BiCaLaO6Zr (R3) by r²SCAN -> direction-averaged hole mass mh (harmonic mean) 2.195 mₑ, 50th-percentile optical transition energy 7.587 eV
Au4B (R-3m) by PBEsol+SOC -> density of electronic states g(E) within roughly 0.2 eV on either side of the Fermi level 0.356 states/eV per atom
FePt2Zn (P4/mmm), +2.4% (001) biaxial strain, out-of-plane dimension fixed by GGA-PBEsol -> magnetic moment 0.88 μB per atom
VPd3 (P63/mmc) by MEAM (force field) -> elastic constant C44 51.16 GPa, Poisson's ratio νH in the Hill approximation 0.367, longitudinal wave speed cL in a polycrystal 5.370 km/s, speed of sound (shear waves, polycrystal) 2.458 km/s, elastic-constant Debye temperature TD 338.2 K; vs lab value: VPd3 (I4/mmm): longitudinal speed of sound = 5.137 km/s (polycrystal, ultrasonic), transverse speed of sound = 2.664 km/s (polycrystal, ultrasonic)
alpha-NiMoO4 (C2/m), +1.6% biaxial strain in the (100) plane by HSE -> cell volume per atom 12.4 Å3/atom
AgAs2BaCu (P4/nmm) by HSE -> density of electronic states g(E) within roughly 0.2 eV on either side of the Fermi level 0.345 states/eV per atom
cubic perovskite F3NiTl (Pm-3m) by r²SCAN+rVV10 (remark: not the ground state) -> largest atomic spin magnetic moment 1.790 μ_B
CrPt2Ag (P4/mmm) by BEEF-vdW -> formation energy -0.19 eV/atom
Fe2PdTi3 (P4/mmm) by GGA-PBEsol -> density of electronic states g(E) within roughly 0.2 eV on either side of the Fermi level 0.680 states/eV per atom, Voigt–Reuss–Hill shear modulus 75.23 GPa, Young's modulus E in the Hill approximation 199.8 GPa, elastic constant C11 360.7 GPa, elastic constant C12 79.99 GPa, elastic constant C13 139.8 GPa
Fe3O8Pb2Y (P4/mmm), in the Ba2YFe3O8 lattice by HSE -> magnetic moment 1.07 μB per atom
Au2Nb (P6/mmm), (11-20) in-plane biaxial strain of -3% by vdW-DF3-opt2 -> computed energy band gap 0.00 eV
β-Cr2N (P-31m) by r²SCAN -> formation energy -0.25 eV/atom; vs lab value: formation enthalpy = -26.5 kcal/mol (298 K)
AuRhSe2 (P63/mmc) by HSE -> computed smallest direct gap 1.638 eV
Ti5V2 (R-3m) by r²SCAN -> density of electronic states g(E) within roughly 0.2 eV on either side of the Fermi level 1.234 states/eV per atom
Au6Ba2GeSi (P4mm) by PET-OMat-S (machine-learned potential) -> cell volume per atom 23.7 Å3/atom
Hg3Mg3Se4Te2 (P3m1), under 2 GPa pressure by r²SCAN0 -> computed smallest direct gap 1.278 eV